Calculated properties

r²SCAN predicts that InIr2Mg [Fm-3m] has a bulk modulus B0 of 185 GPa.
optB88-vdW+U gives MgZn3S3Se [P3m1] an atomic volume of 21.0 Å^3/atom.
PET-OMat-S (machine-learned potential) gives RhSc4Zr [P4/mmm] a stiffness matrix element C44 of 40.12 GPa, a Poisson's ratio (Voigt–Reuss–Hill average) of 0.322, an isotropic aggregate VP of 4.804 km/s, a polycrystalline shear wave velocity of 2.462 km/s and an elastic-constant Debye temperature TD of 293.1 K.
PBEsol gives Ba3O6Se [R-3] (remark: doubtful) a hole conductivity effective mass (directional harmonic mean) of 3.791 m_0.
PBEsol+D3(BJ) gives HgS4Zn3 [P-43m] an atomic volume of 20.1 Å^3/atom.
HSE12s+SOC predicts that Ru2IrNi [Pmm2] has a N(E) within ~0.2 eV of EF of 0.832 states/eV per atom and a Fermi-surface average of vF of 4.174 10⁵ m/s.
PBEsol predicts that HfPbZr [P4/nmm] (remark: without LO-TO splitting) has a highest optical phonon frequency at Γ of 183 cm^-1.
PBEsol predicts that MgCd4O5 [I4/m] (-2% biaxial strain in the (100) plane) (remark: doubtful: two programs disagree under PBEsol) has an energy difference ΔE with respect to the unstrained lattice of 6.887 meV/atom.
DD-r2SCANH predicts that Ga2InLuN4 [I-4] has a calculated minimum vertical band gap of 3.087 eV.
optB88-vdW predicts that Ca2SnS3 [P-3m1] has an effective mass of electrons of 0.34 m_0.
r²SCAN predicts that Ag2BaSi2 [I4/mmm] (lattice parameters set to BaAg2Ge2 values) (remark: without LO-TO splitting) has a highest optical phonon frequency at Γ of 321 cm^-1.
r²SCAN gives Ge3Si2C [P3m1] (+0.5% biaxial strain in the (10-10) plane) a lowest zone-centre optic mode frequency (negative when imaginary) of 77.50 cm^-1.
HSE06 gives CuGa2Pt [I-4m2] an elastic-constant Debye temperature TD of 251.0 K.
WC gives rhombohedral CrLaO3 (remark: not the ground state) a largest on-site spin moment of 2.586 Bohr magnetons. Experimentally, CrLaO3 (Pnma) has an ordered moment of 2.45 μB (for Cr, 4.2 K).
r2SCAN+rVV10 predicts that CoCu2In2Ni3 [Fmmm] has a N(E) within ~0.4 eV of EF of 0.510 states/eV per atom, a spin polarization near the Fermi level of -20.11 % and a largest on-site spin moment of 1.712 Bohr magnetons.
r²SCAN gives AlMg2Zn3 [R-3m] (+0.8% equibiaxial strain in (0001)) an atomic volume of 16.8 Å^3/atom.
r²SCAN predicts that Ga2N4SnZn [I-4] (remark: without LO-TO splitting) has a highest optical phonon frequency at Γ of 666 cm^-1.
PET-MAD-S 1.6 (machine-learned potential) gives Hg4S4TeZn [Imm2] (lattice parameters set to Cd4ZnS4Te values) a lowest zone-centre optic mode frequency (negative when imaginary) of 10.86 cm^-1.
PBEsol gives AgAuCl6 [R-3] (-0.5% equibiaxial strain in (0001)) an energy difference ΔE with respect to the unstrained lattice of 0.126 meV/atom and an avg. in-plane stress (+ = tension) of -0.073 GPa.
PBEsol gives AlPd2Y [P63/mmc] (under an applied pressure of 3 GPa) a lowest zone-centre optic mode frequency (negative when imaginary) of 79.29 cm^-1.
optPBE-vdW gives S2Ta [R-3m] a lowest zone-centre optic mode frequency (negative when imaginary) of 208.3 cm^-1.
r²SCAN predicts that GaH4InNa2 [Amm2] (+2.4% strain applied along the [001] axis) (remark: doubtful: two programs disagree under PBEsol) has a direction-averaged optical dielectric constant of 6.227 and a long-wavelength index of refraction (isotropic average) of 2.495.
PBEsol gives O4SiSn [Pnc2] an effective mass of electrons of 0.27 m_0.
HSE06 gives Al2In3PSb4 [R3m] a calculated minimum vertical band gap of 0.314 eV.
TM gives CuO3Si [Pmma] (remark: not the ground state) a largest on-site spin moment of 0.679 Bohr magnetons.
PBEsol+DMFT predicts that MgCoNi2C [P4/mmm] has a largest local d moment surviving at long times in the paramagnet of 0.346 Bohr magnetons, a maximum instantaneous local moment of a d shell of 1.425 Bohr magnetons and a mass enhancement factor of 1.472.
MACE-MPA-0 (machine-learned potential) gives Pd2Si [I4/mmm] (remark: doubtful) an atomic volume of 15.7 Å^3/atom. In experiments on Pd2Si (P-62m), the volume is 13.94 Å³/atom (diffraction).
HISS+SOC predicts that Al2Ir2La [I4/mmm] has a N(E) within ~0.2 eV of EF of 0.425 states/eV per atom.
PBEsol predicts that Hg3Se4Zn [R3m] (+2% equibiaxial strain in (11-20)) has a lowest zone-centre optic mode frequency (negative when imaginary) of 21.65 cm^-1.
r²SCAN gives Be7PbS5Se3 [P3m1] (remark: doubtful: differences from other cells or methods may come from unequal k-meshes, smearings or other settings) a lowest zone-centre optic mode frequency (negative when imaginary) of -39.12 cm^-1.
r²SCAN predicts that Ba2Au2Ag2SnGe3 [C2] has a bulk modulus B0 of 66 GPa.
DSH predicts that In2Al3P4Sb [R3m] (+2% biaxial strain in the (11-20) plane, other dimensions held) has a calculated minimum vertical band gap of 0.999 eV.